At the r2SCAN level, body-centered cubic Nb shows a volume of 17.9 Å³/atom. As measured, it has a volume of 18.07 Å³/atom (diffraction).
According to r2SCAN, MgZnSe2 (Cm) has a shortest distance from Zn to its first shell of neighbours of 2.447 Å and a longest distance from Zn to its first shell of neighbours of 2.474 Å.
At the RPBE level, face-centered cubic Ir (at 4.5 GPa) shows a density of states within about 0.2 eV of the Fermi level of 0.967 states/eV per atom, a mean Fermi velocity of 7.554 10⁵ m/s, a Drude plasma energy (mean over directions) of 10.41 eV and a resistivity times mean free path, ρλ (mean over directions) of 3.735 10⁻¹⁶ Ω m². In the lab, Ir (Fm-3m) shows a product of resistivity and mean free path of 3.8 10⁻¹⁶ Ω m² (film, 295 K, by Fuchs' model, Fuchs-Sondheimer fit of resistivity against thickness).
According to vdW-DF-cx, RuFe4 (Fmmm) (+5.4% shear strain between [001] and [100]) has a density of states within about 0.2 eV of the Fermi level of 0.954 states/eV per atom, a spin polarisation near the Fermi level of 15.33 % and a largest spin moment on one atom of 2.401 μB.
According to PBE, Cu6MnO8 (R-3m) has a density of states within about 0.4 eV of the Fermi level of 0.512 states/eV per atom and a spin polarisation near the Fermi level of 4.61 %.
At the PBE level, In4Ga2P5As (Pm) (+1% biaxial strain in the (100) plane) shows an energy relative to the unstrained cell of 1.376 meV/atom and a mean in-plane stress, positive in tension of 0.905 GPa.
According to optB86b-vdW, a sheet of ZrHf2S6 has an electron affinity of 5.33 eV.
According to LDA, ScBiSe2Te (R3m) has a mean electron mass of 0.65 m_e.
At the PBE0 level, delafossite ScCuO2 (R-3m) (+2.4% uniaxial strain along [0001], other dimensions held) shows a calculated band gap of 4.41 eV. When unstrained ScCuO2 (3-layer polytype, R-3m) is measured, the optical gap is 3.88 eV (powder, UV-vis absorption spectra).
According to SevenNet-l3i5 (machine-learned potential), Ge3SSeTe (P3m1) (remark: doubtful: it relaxed to a cell whose proportions differ from the given one's by over 8%) has an elastic constant C44 of 2.09 GPa, a Poisson's ratio (Hill average) of 0.376, a longitudinal speed of sound in a polycrystal of 2.481 km/s, a transverse speed of sound in a polycrystal of 1.105 km/s and an elastic Debye temperature of 127.3 K.
According to PET-OMAD-S (machine-learned potential), YTlBr4 (Cmmm) has a volume of 37.5 Å³/atom.
At the rev-vdW-DF2 level, MgCu3O4 (P4mm) shows a density of states within about 0.2 eV of the Fermi level of 0.348 states/eV per atom.
At the PBE level, alpha-NiS (P63/mmc) (+2% biaxial strain in the (0001) plane, other dimensions held) shows a density of states within about 0.2 eV of the Fermi level of 0.665 states/eV per atom and a mean Fermi velocity of 3.540 10⁵ m/s.
At the PET-OMAD-S (machine-learned potential) level, wurtzite MgO (-2% biaxial strain in the (10-10) plane) shows an energy relative to the unstrained cell of 4.117 meV/atom and a mean in-plane stress, positive in tension of -2.735 GPa.
At the LDA level, Sn2SSe (Amm2) (remark: doubtful: it includes the strain energy of another functional's geometry) shows an energy of formation of -0.46 eV/atom.
According to PBE, SnGeHf2O8 (Cmm2) (at 4 GPa) has a lattice constant a of 6.682 Å, a lattice constant b of 6.694 Å, a lattice constant c of 6.316 Å, a density of 7.950 g/cm³, a mean distance to the nearest neighbour of 1.990 Å and a shortest distance from Ge to its first shell of neighbours of 1.933 Å.
According to PBE, Sc2Ta2Al3 (P6/mmm) (+0.5% biaxial strain in the (0001) plane) has a density of states within about 0.2 eV of the Fermi level of 0.578 states/eV per atom.
At the PBE level, PbHgTe2 (R-3m) (at 1 GPa) shows a volume of 31.3 Å³/atom.
At the r2SCAN level, GaAl4P5 (Imm2) (-1% uniaxial strain along [010]) shows a hole mass (harmonic mean over directions) of 0.338 m_e.
According to PBE+D3(BJ), 1T-SnSe2 has an elastic constant C33 of 31.18 GPa, an elastic constant C44 of 10.86 GPa and a Poisson's ratio (Hill average) of 0.260.
At the PBEsol level, L21 MnRu2Si (-1.5% biaxial strain in the (001) plane) shows a density of 9.618 g/cm³, a mean distance to the nearest neighbour of 2.520 Å, a shortest distance from Si to its first shell of neighbours of 2.520 Å, a longest distance from Si to its first shell of neighbours of 2.520 Å and a strain normal to the (001) plane of 1.542 %.
According to vdW-DF2, CoBr2 (P-3m1) has a volume of 26.8 Å³/atom.
At the PBE level, MoF3 (R-3c) shows a net moment of 0.00 μB/atom.
At the PBEsol level, HfNb4C5 (R-3m) (remark: doubtful) shows a density of states within about 0.2 eV of the Fermi level of 0.282 states/eV per atom.
According to EDIP (force field), 3C-SiC (F-43m) (-1% biaxial strain in the (001) plane) has an energy relative to the unstrained cell of 2.913 meV/atom and a mean in-plane stress, positive in tension of -4.570 GPa.
At the PBE level, SnGe4Si (P3m1) (-0.75% biaxial strain in the (11-20) plane) (remark: without LO-TO splitting) shows a top optical phonon of 371 cm-1.
At the r2SCAN level, θ-Al2O3 (C2/m) (+1% uniaxial strain along [010]) (remark: without LO-TO splitting) shows a top optical phonon of 840 cm-1. When unstrained Al2O3 (corundum, R-3c) is measured, the highest zone-centre phonon is 751 cm⁻¹ (ceramic, Raman backscattering).
At the PBEsol level, TiSi3O8 (P2/m) shows a mean electron mass of 1.09 m_e.
At the r²SCAN0 level, Bi4Si3O12 (I-43d) shows a calculated band gap of 6.34 eV. Measurements on it find an optical gap of 4.35 eV (single crystal, transmission cut-off wavelength).
According to WC, V6O7F5 (Amm2) (Amm2 order with 62% unlike pairs) has a net moment of 0.61 μB/atom.
At the LDA level, Ba2OCl2 (Cmmm) shows an energy of formation of -2.78 eV/atom.
According to PBE, Hf2Zr3O10 (I4/mmm) (+3% biaxial strain in the (001) plane) has a mean electron mass of 0.87 m_e.